Calculated properties

When HGaO2 (R3m) is calculated with HSE06, the calculated bandgap is 5.6 eV. Experimentally, HGaO2 (Pnma) has a band gap of 4.9 eV (nanostructure, UV-vis absorption).

When tetragonal Zr5Co (P4/mmm, No. 123) is calculated with r2SCAN, the density of states within about 0.2 eV of the Fermi energy is 1.054 states/eV per atom.

When monoclinic Cd2Hg3SSeTe3 (Cm, No. 8) is calculated with HISS, the calculated bandgap is 0.6 eV.

We ran r2SCAN on coesite (SiO2) ((100) in-plane biaxial strain of +2.4%) and found that its d_max from Si to its first coordination shell is 1.631 angstrom and its lattice strain perpendicular to the (100) planes is -1.195 %.

We ran rev-vdW-DF2 on rhombohedral HfSnS2 (R-3m, No. 166) (remark: without LO-TO splitting) and found that its highest-frequency Γ mode without LO–TO splitting is 341 cm-1.

We ran vdW-DF3-opt2 on monoclinic ZrTiF4 (Pm, No. 6) and found that its average volume per atom is 13 A^3/atom.

We ran revTPSS on tetragonal Ti2Pt3Ga (P4/mmm, No. 123) and found that its ΔEf is -0.8 eV atom⁻¹.

We ran SG4 on tetragonal Sr3ZnIn2 (P4/mmm, No. 123) and found that its ΔEf is -0.3 eV atom⁻¹.

We ran optB86b-vdW on rhombohedral Pd2NiSn4 (R-3m, No. 166) (remark: doubtful: it includes the strain energy of another functional's geometry) and found that its ΔEf is -0.4 eV atom⁻¹.

When monoclinic In2Al2N3As (Cm, No. 8) is calculated with r2SCAN, the ΔEf is -0.5 eV atom⁻¹.

We ran LDA on InGaAl3As5 (Imm2) and found that its ΔEf is -0.4 eV atom⁻¹.

We ran PBEsol on monoclinic MgAsPN4 (Cc, No. 9) and found that its lowest optical-branch frequency at the BZ center (negative for an imaginary mode) is 147.1 cm-1, its mean electronic dielectric constant ε∞ is 4.604 and its orientationally averaged refractive index in the long-wavelength limit is 2.146.

We ran r2SCAN on hexagonal MnCoGe (P63/mmc) (remark: without LO-TO splitting) and found that its highest-frequency Γ mode without LO–TO splitting is 300 cm-1.

When Cu2HfTe3 (P21/m) is calculated with r2SCAN, the average volume per atom is 25 A^3/atom. In the lab, Cu2HfTe3 (C2/m) shows a volume of 24.42 Å³/atom (diffraction).

We ran ωB97X on rhombohedral BaLaNO (R3m, No. 160) ((10-10)-plane biaxial strain: +1.5%, cell clamped out of plane) and found that its calculated minimum direct energy gap is 6.788 eV.

We ran PET-OMat-S (machine-learned potential) on hexagonal GaAl2N3 (P6_3mc, No. 186) and found that its directionally averaged lattice thermal conductivity κL at 300 K is 136.1 W m-1 K-1, its 300 K lattice thermal conductivity (LTC) transverse to the c axis is 158.7 W m-1 K-1, its c-axis phonon thermal conductivity κph at T = 300 K is 90.94 W m-1 K-1 and its isotropic average of the lattice thermal conductivity tensor at 300 K in the absence of isotopic disorder is 142.7 W m-1 K-1.

We ran HSE06 on Y3Cu3SiGe2 (P-62m) and found that its ΔEf is -0.7 eV atom⁻¹.

When BaPb3O4 (I4mm) is calculated with HLE16, the mean electronic dielectric constant ε∞ is 4.049, the orientationally averaged refractive index in the long-wavelength limit is 2.012 and the birefringence Δn (ne − no) is -0.174.

When CaAg3Si2 (Cmmm) is calculated with PBEsol (remark: without LO-TO splitting), the highest-frequency Γ mode without LO–TO splitting is 312 cm-1.

We ran HSE06 on ZrTaSi (P-62m) (on the lattice of ZrMoSi) and found that its calculated bandgap is 0.0 eV.

We ran PBEsol on tetragonal V4CrFe (P4/mmm, No. 123) ((001) in-plane biaxial strain of +1%) (remark: without LO-TO splitting) and found that its highest-frequency Γ mode without LO–TO splitting is 336 cm-1.

We ran rVV10 on CdGa2SnO6 (P-3m1) and found that its elastic tensor component C44 is 44.77 GPa and its Voigt-Reuss-Hill Poisson ratio ν_VRH is 0.310.

We ran r2SCAN on monoclinic MgZnGe2As4 (Pc, No. 7) and found that its average volume per atom is 24 A^3/atom.

We ran vdW-DF3-opt1 on triclinic Zn3Ga (P-1, No. 2) and found that its density of states within about 0.4 eV of the Fermi energy is 0.270 states/eV per atom.